Calculated properties

Calculations on B1 Pt2 (space group Fddd) with DFT (PBEsol) (remark: without LO-TO splitting) yield a highest zone-center phonon frequency of 551 cm⁻¹.
Calculations on Ga1 I4 Y1 (space group C2/m) with HISS (remark: doubtful) yield a mean electron effective mass of 0.78 electron masses.
Calculations on Cl3 Mo1 N1 (space group P-1) with r2SCAN+rVV10 yield a lattice constant a of 7.737 Å, a lattice constant b of 8.115 Å and a lattice constant c of 9.104 Å. Experiment gives Cl3 Mo1 N1 (P-1) a = 9.14, b = 7.67, c = 8.15 Å (X-ray diffraction, on the paper's own axes).
With HSE06 hybrid DFT, we obtain for the neutral N self-interstitial (N_i) in B3 Ba4 N6 Na1 (space group Im-3m) (28-atom cell) (remark: doubtful) a calculated widest gap near the Fermi level of 2.038 eV.
Calculations on a neutral Ni vacancy defect (VNi) in Au2 In1 Ni1 (space group P4/mmm) (32-atom cell) with r2SCAN meta-GGA yield a mean outward shift of the defect site's first shell of neighbours of -0.001 Å and a largest shift of a host atom of 0.079 Å.
With EV93, we obtain for the (010) β-AgGaO2 surface (14.2 Å film) an electron affinity of 4.59 eV.
With HSE06 hybrid DFT, we obtain for the (010) Cd1 Te5 Zn4 surface (space group Cm) (6.5 Å film) an ionization potential of 5.75 eV.
With vdW-DF3-opt2, we obtain for a neutral Au vacancy (next to 4 Al and 8 Pd) in Pd4Au3Al (space group I4/mmm) (32-atom cell, from the pure elements) (remark: doubtful: it includes the strain energy of another functional's geometry) a formation energy of 1.05 eV.
With rVV10, we obtain for substitutional Si on the Sb site (SiSb) (next to 3 Ag) in Ag1 Au1 Ba2 Sb2 (space group P-6m2) (1 in 8) a density of states within about 0.4 eV of the Fermi level of 0.253 states/eV per atom.
Calculations on Ag3 Bi3 S8 Zr1 (space group R-3m) with MACE-MPA-0 (machine-learned potential) yield an elastic constant C44 of 5.14 GPa, a Poisson's ratio (Hill average) of 0.388, a longitudinal speed of sound in a polycrystal of 3.283 km/s, a transverse speed of sound in a polycrystal of 1.407 km/s and an elastic Debye temperature of 164.8 K.
Calculations on a neutral Ga vacancy defect (VGa) in C1 Ga1 Ti2 (space group R-3m) (64-atom cell, from the pure elements) with MACE-MPA-0 (machine-learned potential) yield a formation energy of 2.16 eV.
With vdW-DF-cx, we obtain for Al7 As2 P5 (space group R3m) a calculated widest gap near the Fermi level of 1.190 eV and a calculated gap between filled and empty levels of 1.190 eV.
Calculations on the (11-20) As1 Sb1 Sc2 surface (space group R-3m) (7.9 Å film) with DFT (PBEsol) yield a surface energy of 1.28 J/m².
With r2SCAN+SOC, we obtain for a neutral Ag-on-Rh antisite in YRhAuAg (space group Pmmm) (32-atom cell, from the pure elements) (remark: doubtful: it includes the strain energy of another functional's geometry) a formation energy of 1.66 eV.
With rev-vdW-DF2, we obtain for Br substituting for Te (site 3 of 3) in Pt5Se7Te3 (space group P1) (1 in 6) (remark: doubtful: it includes the strain energy of another functional's geometry) a substitution energy of 0.23 eV.
Calculations on substitutional N on the O site (NO) (next to 2 Sc and 2 Y) in O4 Sc2 Y1 (space group Cmcm) (1 in 24) with HSE06 hybrid DFT yield a density of states within about 0.4 eV of the Fermi level of 0.102 states/eV per atom.
With HSE06 hybrid DFT, we obtain for substitutional Ge on the O site (GeO) (site 3 of 3) in thortveitite-type Y2Si2O7 (7.14% Ge) a calculated widest gap near the Fermi level of 2.421 eV and a calculated gap between filled and empty levels of 2.421 eV.
With r2SCAN meta-GGA, we obtain for substitutional Au on the Se site (AuSe) (4-fold site) in Bi2 O10 Se3 (space group C2/c) (1 in 6) a net spin moment of the cell of 3 μB and a largest spin moment on one atom of 0.461 μB.
With HSE06 hybrid DFT, we obtain for Cl3 I1 Pd1 Rb2 (space group Amm2) a bulk modulus of 10 GPa.
With HSE06 hybrid DFT, we obtain for Al4 As4 K1 O2 Rb3 (space group P1) (remark: doubtful) a hole mass (harmonic mean over directions) of 0.465 m_e.
With HSE06 hybrid DFT, we obtain for wolframite InTaO4 a formation energy of -2.48 eV per atom.
With r2SCAN+D3(BJ), we obtain for the (110) C1 Cd1 N2 surface (space group I-42d) (6.9 Å film) (remark: doubtful: it includes the strain energy of another functional's geometry) a surface energy of 0.39 J/m².
With r2SCAN meta-GGA, we obtain for the (101) Cd1 Se1 surface (space group P4_2/mnm) (11.2 Å film) a calculated band gap of 1.76 eV. Experiment gives bulk Cd1 Se1 (P63mc) a band gap of 1.7 eV (300 K).
Calculations on substitutional In on the Mg site (InMg) in Ga2 Mg1 Zn3 (space group Immm) (1 in 6) with r2SCAN meta-GGA yield a density of states within about 0.4 eV of the Fermi level of 0.274 states/eV per atom.